First-principles data

Within PET-OMat-S (machine-learned potential), monoclinic CuAgCdGeS₂Te₂ [C2, No. 5] is found to have a formation energy from the elements of -0.25 eV per atom.

γ-TaNO was studied in DFT (r2SCAN), where its lattice parameter a equals 13.06 Å, its cell length b equals 3.857 Å, its c-axis lattice parameter equals 6.722 Å, its density equals 8.685 g/cm^3, its mean nearest-neighbor separation equals 1.944 Å and its lattice angle β of the conventional cell equals 107.7 degrees. Experimentally, TaNO (C2/m) has a = 12.931, b = 3.874, c = 6.698 Å (powder X-ray diffraction, on the paper's own axes).

Ti2RhPtAl2 [P-6m2] was studied in SevenNet-l3i5 (machine-learned potential), where its bulk modulus B equals 178 GPa.

tetragonal B₅N₄Sb [I4̄m2, No. 119] was studied in SOGGA, where its average volume per atom equals 8.1 Å³ per atom.

Ag2ZnSiS2Se2 [C2] was studied in TASK, where its orientationally averaged effective hole mass (harmonic average) equals 1.121 m_0.

MgPbSn2Te4 [P2/m] was studied in r²SCAN0+SOC, where its calculated band gap equals 0.61 eV.

Within r²SCAN+rVV10, tetragonal Fe₄Ag₅ [I4/mmm, No. 139] is found to have a magnetic moment per atom of 1.27 μ_B/atom.

Within DFT-PBEsol, tetragonal Sc₃Al [I4/mmm, No. 139] (at the lattice parameters of Sc₃Ga) is found to have a room-temperature resistivity of 51.7 uOhm cm.

Nb3WS8 [C2/m] was studied in DFT (LDA), where its density of electronic states g(E) within roughly 0.4 eV on either side of the Fermi level equals 0.509 states/eV per atom.

B2 CoFe [Pm-3m] (+2.4% biaxial strain in the (110) plane, other dimensions held) was studied in MEAM (force field), where its wavenumber of the lowest-lying optical phonon at the Brillouin zone centre (negative if imaginary) equals 245.8 cm-1.

rhombohedral VTa₂N₃ [R32, No. 155] was studied in hybrid DFT (HSE06), where its average volume per atom equals 10.0 Å³ per atom.

Within rVV10, trigonal InGaTe₂ [P3m1, No. 156] (under biaxial strain of -1.2% in the (0001) plane) is found to have an average volume per atom of 33.8 Å³ per atom.

Within DFT-PBEsol, monoclinic RbCsZn₂AsP [C2/m, No. 12] is found to have a formation energy from the elements of -0.42 eV per atom.

triclinic copper metavanadate (CuV₂O₆) [P1̄, No. 2] was studied in MACE-MPA-0+D3(BJ) (machine-learned potential) (remark: without LO-TO splitting), where its highest phonon wavenumber at q = 0 (without LO–TO splitting) equals 841 cm-1.

Within LAK, rhombohedral V₃Mo₃Sn₂ [R32, No. 155] is found to have a calculated band gap of 0.00 eV.

hexagonal Eu₂Cu₂SiGe [P6̄m2, No. 187] was studied in PBEsol+U, where its average volume per atom equals 21.4 Å³ per atom.

Within DFT (r2SCAN), SnSe2 [Pa-3] (remark: doubtful) is found to have a density of electronic states g(E) within roughly 0.4 eV on either side of the Fermi level of 0.399 states/eV per atom.

orthorhombic LaGa₃ [Pmmn, No. 59] was studied in hybrid DFT (HSE06), where its wavenumber of the lowest-lying optical phonon at the Brillouin zone centre (negative if imaginary) equals 73.60 cm-1.

Within DFT (LDA), orthorhombic Cs₄Ag₂CuAuTe₄ [Imm2, No. 44] (remark: doubtful: it includes the strain energy of another functional's geometry) is found to have a formation energy from the elements of -0.63 eV per atom.

Within MACE-MPA-0+D3(BJ) (machine-learned potential), monoclinic LaBiO₄ [C2/c, No. 15] is found to have an average volume per atom of 14.9 Å³ per atom.

Within HSEsol, orthorhombic Cs₂KMoBr₃F₃ [Fmm2, No. 42] is found to have a calculated band gap of 3.04 eV.

Within r²SCANh, tetragonal K₂MgCdBi₂ [P4̄m2, No. 115] is found to have a calculated lowest direct bandgap of 0.735 eV.

trigonal Cr₂S₃Se [P3m1, No. 156] was studied in r²SCANh, where its calculated lowest direct bandgap equals 0.999 eV.

tetragonal Sr₂BaIn [P4mm, No. 99] was studied in hybrid DFT (HSE06), where its formation energy from the elements equals -0.26 eV per atom.